First-principles data

formula, space group, system, expt., functional, remark, cell volume per atom [A^3/atom]
SnHgCuNaSe4, I-4, +2.4% biaxial strain parallel to (110), -, SevenNet-0 (machine-learned potential), -, 29.2
Al4Co, I4/mmm, -, -, EAM (force field), -, 15.5
YNiB2, Amm2, at 6 GPa, -, rev-vdW-DF2, -, 12.9
ScRuNiIn, F-43m, -, -, PBEsol, -, 15.5
body-centered cubic SF6, -, under 4 GPa pressure, SF6 (C2/m) at ambient pressure: volume = 12.64 Å³/atom (diffraction), rVV10, doubtful: two programs disagree under rVV10, 11.9
B2 NiAl, Pm-3m, +1% uniaxial strain along [110], unstrained NiAl (Pm-3m): volume = 11.96 Å³/atom (diffraction), r²SCAN, -, 11.8
GaLaSeS, Pm, -, -, PBEsol, -, 22.9
hexagonal ZnS, -, +2.4% uniaxial deformation along [11-20], unstrained ZnS (P63mc): volume = 19.81 Å³/atom (diffraction), r²SCAN, -, 19.8
SnGe2, P-3m1, +1% biaxial strain parallel to (0001), -, GFN1-xTB (tight binding), -, 27.3
MgK2ZnH6, Fm-3m, -, -, PBEsol, -, 11.7
ordered MgS0.25Se0.25Te0.5, Amm2, -, -, r2SCAN+SOC, -, 28.8
ordered W1.5Mo1.5Pt, P-4m2, -, -, EAM (force field), -, 16.9
rock-salt TaC, Fm-3m, +3% uniaxial strain along [111], unstrained TaC (Fm-3m): volume = 11.04 Å³/atom (diffraction), PET-MAD-S 1.6 (machine-learned potential), -, 11.2
NbAg2LiSeS3, Cm, -, -, PBEsol, -, 26.7
Cu4CaP2, R-3m, +1% biaxial strain parallel to (0001), -, r²SCAN, -, 14.9
ordered CoAlSn0.5Si0.5, Imma, -, -, r²SCAN, -, 15.0
La2SrTe2F4, I4/mmm, -, -, PET-OMAD-S (machine-learned potential), -, 20.8
BaSF, C2/m, -, "volume = 22.68 Å³/atom (293 K, diffraction)", HSEsol+SOC, -, 22.0
Rb3K2AgSb2, R-3m, -, -, PET-OMAD-S+D3(BJ) (machine-learned potential), -, 35.0
SnHfSSe3, P3m1, under 1 GPa pressure, -, PET-OMat-S+D3(BJ) (machine-learned potential), -, 23.5
Mg2YN, R-3m, -, -, PBEsol, -, 18.7
Na2RbH3, Immm, -, -, r2SCAN0, -, 18.2
PbSrS2O8, P-3m1, -, -, r2SCAN+rVV10, -, 15.8
MgF2, Pa-3, under 4 GPa pressure, MgF2 (P42/mnm) at ambient pressure: volume = 10.87 Å³/atom (diffraction), r²SCAN, -, 9.6